Calculated properties

## CdIn2Se2Te2 [C2], -3% uniaxial deformation along [100]
PBE results
cell parameter a: 8.394 Å
unit cell dimension b: 12.35 Å
lattice constant c: 6.112 Å
mass density: 5.411 g cm⁻³
average nearest-neighbor distance ⟨dNN⟩: 2.698 Å
min. Te–1NN distance: 2.812 Å

## Mn3O4 (manganese oxide) [I41/amd], -0.75% uniaxial deformation along [001]
PBE results
remark: not the ground state
cell parameter a: 5.838 Å
lattice constant c: 9.542 Å
mass density: 4.673 g cm⁻³
average nearest-neighbor distance ⟨dNN⟩: 1.966 Å
min. O–1NN distance: 1.954 Å
largest O–ligand distance in the first coordination shell: 2.035 Å
expt.: unstrained Mn3O4 (hausmannite, I41/amd): a = 5.762, c = 9.47 Å; unstrained Mn3O4 (tetragonal, I41/amd): density 4.84 g/cm³ (298 K)

## AuBe5-type HfNi5
PBE results
cell parameter a: 6.676 Å
mass density: 10.54 g cm⁻³
average nearest-neighbor distance ⟨dNN⟩: 2.485 Å
expt.: a = 6.69 Å (fcc)

## SnSi3O8 [Fmm2], at 2 GPa
PBE results
cell parameter a: 5.456 Å
unit cell dimension b: 13.05 Å
lattice constant c: 13.55 Å
mass density: 2.279 g cm⁻³
average nearest-neighbor distance ⟨dNN⟩: 1.642 Å
min. O–1NN distance: 1.604 Å

## Hg3Zn3S5Se [P3m1], ε_biax = -1% in the (0001) plane
PBEsol results
cell parameter a: 3.927 Å
lattice constant c: 20.12 Å
mass density: 6.409 g cm⁻³
average nearest-neighbor distance ⟨dNN⟩: 2.395 Å
min. Se–1NN distance: 2.434 Å
largest Se–ligand distance in the first coordination shell: 2.609 Å

## Li2PbNAs [P4/mmm]
PBE results
cell parameter a: 4.166 Å
lattice constant c: 4.733 Å
mass density: 6.267 g cm⁻³
average nearest-neighbor distance ⟨dNN⟩: 2.312 Å
min. Pb–1NN distance: 2.367 Å
largest Pb–ligand distance in the first coordination shell: 2.367 Å

## LiCaMnF6 (lithium calcium manganese fluoride) [Cc]
PBE+U results
cell parameter a: 5.116 Å
unit cell dimension b: 9.174 Å
lattice constant c: 9.925 Å
lattice angle β of the conventional cell: 91.00 deg

## NaBiS2 [I41/amd]
PBEsol results
cell parameter a: 5.621 Å
lattice constant c: 11.61 Å
mass density: 5.360 g cm⁻³
average nearest-neighbor distance ⟨dNN⟩: 2.799 Å
min. Bi–1NN distance: 2.795 Å
largest Bi–ligand distance in the first coordination shell: 2.813 Å

## LuBi2O4Cl [P4/mmm]
PBE results
cell parameter a: 3.855 Å
lattice constant c: 9.041 Å
mass density: 8.557 g cm⁻³
average nearest-neighbor distance ⟨dNN⟩: 2.400 Å
min. Lu–1NN distance: 2.346 Å
largest Lu–ligand distance in the first coordination shell: 2.346 Å
expt.: a = 3.823, c = 8.856 Å (diffraction)

## HfWTi2O8 (hafnium tungsten titanium oxide) [Cmmm], -1% uniaxial deformation along [100]
r²SCAN results
cell parameter a: 6.541 Å
unit cell dimension b: 6.665 Å
lattice constant c: 6.123 Å
mass density: 7.292 g cm⁻³
average nearest-neighbor distance ⟨dNN⟩: 1.976 Å
min. O–1NN distance: 1.960 Å

## B8N7P [Fmm2]
rev-vdW-DF2 results
cell parameter a: 5.216 Å
unit cell dimension b: 13.25 Å
lattice constant c: 9.035 Å
mass density: 2.293 g cm⁻³
average nearest-neighbor distance ⟨dNN⟩: 1.487 Å

## LiAuB2C2 [P-3m1]
rev-vdW-DF2 results
cell parameter a: 2.723 Å
lattice constant c: 9.737 Å
mass density: 6.628 g cm⁻³
average nearest-neighbor distance ⟨dNN⟩: 1.888 Å